First-principles data

rhombohedral CoNi [R-3m] by LDA -> mean density of states in a window of roughly ±0.2 eV centred on E_F 1.131 states/eV per atom, average electron speed at the Fermi level 3.306 10⁵ m/s, near-E_F spin polarization -70.41 %, maximum spin magnetic moment on a single atom 1.605 μ_B [expt.: CoNi (alloy, Fm-3m): ordered moment 1.8 μB (for Co, neutron diffuse scattering)]
orthorhombic SrAg3 [Pmmn] by HSE06 -> mean density of states in a window of roughly ±0.2 eV centred on E_F 0.334 states/eV per atom, relative energy E_rel (reference: R-3m structure) -0.44 meV atom⁻¹
cubic ordered Ta0.625Nb0.375 [Im-3m] by r2SCAN (remark: doubtful) -> mean density of states in a window of roughly ±0.2 eV centred on E_F 1.403 states/eV per atom
rhombohedral Ta3Fe5 [R32] by r2SCAN -> mean density of states in a window of roughly ±0.2 eV centred on E_F 0.784 states/eV per atom, near-E_F spin polarization -7.21 %, maximum spin magnetic moment on a single atom 2.340 μ_B
monoclinic Pd7Al3 [C2/m], -2.4% biaxial strain in the (010) plane by optB88-vdW -> mean density of states in a window of roughly ±0.2 eV centred on E_F 0.304 states/eV per atom
MoPt3 [Pm-3m] by HSE06 -> mean density of states in a window of roughly ±0.2 eV centred on E_F 0.556 states/eV per atom, near-E_F spin polarization 72.33 %, G_H 109.3 GPa, Hill Young's modulus E_H 289.0 GPa, elastic stiffness coefficient c11 366.1 GPa, elastic stiffness coefficient c12 223.4 GPa
tetragonal TiCo2Sn [P4/mmm], +1% biaxial strain in the (001) plane by LDA -> mean density of states in a window of roughly ±0.2 eV centred on E_F 0.913 states/eV per atom, average electron speed at the Fermi level 1.874 10⁵ m/s, near-E_F spin polarization -19.85 %, maximum spin magnetic moment on a single atom 0.652 μ_B [expt.: unstrained TiCo2Sn (Fm-3m): ordered moment 1.03 μB (for Co, Moment per Co)]
orthorhombic plutonium [Fddd], +3.6% biaxial strain in the (010) plane, other dimensions held by revTPSS -> mean density of states in a window of roughly ±0.2 eV centred on E_F 2.319 states/eV per atom, average electron speed at the Fermi level 2.312 10⁵ m/s
tetragonal ScRu2As2 [I4/mmm], on the lattice of ScRu2P2 by PBEsol -> mean density of states in a window of roughly ±0.2 eV centred on E_F 0.403 states/eV per atom
tetragonal Ti3RuZn2 [P4/mmm], +1% uniaxial strain along [001] by WC -> mean density of states in a window of roughly ±0.2 eV centred on E_F 0.473 states/eV per atom
tetragonal TaCo3Al2 [P4/mmm] by HISS -> mean density of states in a window of roughly ±0.2 eV centred on E_F 0.293 states/eV per atom
orthorhombic CoPdNi [Imm2] by r2SCAN -> mean density of states in a window of roughly ±0.2 eV centred on E_F 0.718 states/eV per atom, average electron speed at the Fermi level 3.890 10⁵ m/s, near-E_F spin polarization -64.68 %, maximum spin magnetic moment on a single atom 2.107 μ_B